DFT results

L12 PtNi$_{3}$ [No. 221], -1.5% [110] uniaxial strain | MEAM (force field) | volume 11.9 Å³ per atom
tetragonal CdSnO$_{2}$ [No. 122], in the unit cell of CdZnO$_{2}$ | HSE06 | calculated band gap 0.00 eV
hexagonal La$_{3}$NbSb$_{5}$ [No. 193] | EV93 (remark: doubtful) | density of states within about 0.4 eV of the Fermi level 0.609 states/eV per atom
orthorhombic WMoSe$_{4}$ [No. 38] | Hartree-Fock (remark: doubtful: it includes the strain energy of another functional's geometry) | energy relative to the P-6m2 order with 0% unlike pairs -3.543 meV/atom
rhombohedral Rb$_{3}$SbF$_{6}$ [No. 146] | HSE06 | electron effective mass 1.77 electron masses
hexagonal vanadium monoxide [No. 186] | HSE06 | volume 9.8 Å³ per atom; vs expt.: VO (Fm-3m): volume = 8.57 Å³/atom (diffraction)
tetragonal Cu$_{2}$NiSn [No. 123], -3% [110] uniaxial strain | PBEsol | volume 13.1 Å³ per atom; vs expt.: unstrained Cu2NiSn (Fm-3m): volume = 13.26 Å³/atom (diffraction)
GeBi2Sb2S7 [P3m1] | LDA | volume 22.7 Å³ per atom
rhombohedral Au$_{2}$Ag$_{3}$ [No. 166] | MS-PBEl | formation energy -0.04 eV per atom
Cr5Cu [P4/mmm] | r²SCAN | density 7.822 g/cm³ | mean distance to the nearest neighbour 2.434 Å | lattice constant a 2.855 Å | lattice constant c 8.428 Å | mean distance from the Cr site to its 14 nearest neighbours 2.618 Å
VReFe4 [F-43m], +1% biaxial strain in the (001) plane | MACE-MPA-0 (machine-learned potential) | energy relative to the unstrained cell 2.657 meV/atom | mean in-plane stress, positive in tension 3.473 GPa
orthorhombic CrPd$_{3}$Rh$_{5}$ [No. 44] | r²SCAN (remark: doubtful) | density 11.56 g/cm³ | mean distance to the nearest neighbour 2.676 Å | lattice constant a 3.818 Å | lattice constant b 8.160 Å | lattice constant c 8.167 Å | mean distance from the Cr site to its 12 nearest neighbours 2.703 Å
RuO3 [R-3c] | LDA | density of states within about 0.4 eV of the Fermi level 0.721 states/eV per atom
trigonal Ag$_{2}$CrO$_{2}$ [No. 164], ++− spin pattern | HSE06 | largest spin moment on one atom 2.772 μB
monoclinic Cd$_{3}$Sn$_{2}$Se$_{2}$Te$_{3}$ [No. 12], biaxial ε$_{∥}$ = -1.5%, (001) plane | WC | density of states within about 0.2 eV of the Fermi level 0.135 states/eV per atom
Pb5SnSe6 [P-3m1], +2% biaxial strain in the (11-20) plane | r²SCAN | energy relative to the unstrained cell 6.765 meV/atom | mean in-plane stress, positive in tension 1.827 GPa
monoclinic ReMoVSe$_{5}$Te [No. 8], shear strain of +5.4% between the [010] and [100] directions | PET-OMat-S+D3(BJ) (machine-learned potential) | energy relative to the unstrained cell 5.359 meV/atom | shear stress 1.548 GPa
orthorhombic TiCrSb [No. 62], in the unit cell of ZrCrSb | r²SCAN (remark: doubtful) | density of states within about 0.4 eV of the Fermi level 0.639 states/eV per atom | largest spin moment on one atom 3.571 μB
SnF4 [C2/c], at 2 GPa | mTASK | calculated smallest direct gap 5.637 eV
tetragonal Ta$_{5}$W$_{4}$Ni [No. 123] | N12 | formation energy -0.07 eV per atom
orthorhombic Ga$_{2}$B$_{3}$As$_{3}$Sb$_{2}$ [No. 44] | SG4 | calculated band gap 0.00 eV
monoclinic C$_{3}$ClN [No. 11] | MN15-L (remark: doubtful) | hole mass (harmonic mean over directions) 1.682 m_e
rhombohedral potassium hexafluoroiodate [No. 166] | HSE06+BSE | binding energy of the lowest direct exciton 2.365 eV | energy of the lowest bright exciton 2.776 eV | onset of strong absorption (10 per μm) 2.668 eV | reflectance at 589 nm 7.314 % | refractive index at 589 nm 1.741
rhombohedral YPd$_{4}$Cu$_{2}$Si [No. 166], biaxial ε$_{∥}$ = +0.75%, (0001) plane | LDA | density of states within about 0.2 eV of the Fermi level 0.474 states/eV per atom
rhombohedral Ag$_{3}$Cu$_{2}$NiBi$_{2}$ [No. 160] | PBEsol | formation energy 0.20 eV per atom
nevskite (BiSe) [P-3m1], +1.5% uniaxial strain along [1-100] | rVV10 | volume 31.2 Å³ per atom; vs expt.: unstrained BiSe (Fm-3m): volume = 26.87 Å³/atom (diffraction)
triclinic C$_{20}$H$_{28}$S$_{4}$ [No. 2] | TM | hole mass (harmonic mean over directions) 1.689 m_e
TiMnPd6 [P4/mmm] | PBEsol | density of states within about 0.2 eV of the Fermi level 0.738 states/eV per atom | spin polarisation near the Fermi level 19.05 % | largest spin moment on one atom 3.845 μB | magnetocrystalline anisotropy (positive for an easy axis) -0.011 meV/atom | magnetocrystalline anisotropy per volume (positive for an easy axis) -0.123 MJ/m³ | orbital moment of the most magnetic element 0.011 μB
cubic aluminum nitride [No. 216], at 6 GPa | HSE06 | electron effective mass 0.36 electron masses
rhombohedral Sn$_{2}$SiC [No. 160] | PET-OMAD-S (machine-learned potential) | volume 19.1 Å³ per atom
hexagonal Ba$_{2}$TlPCl$_{2}$ [No. 187], biaxial ε$_{∥}$ = +1.5%, (0001) plane | GW (G0W0 from PBE) | calculated band gap 1.36 eV
YCr2Si2 [I4/mmm] | r²SCAN | density of states within about 0.2 eV of the Fermi level 0.404 states/eV per atom | largest spin moment on one atom 3.224 μB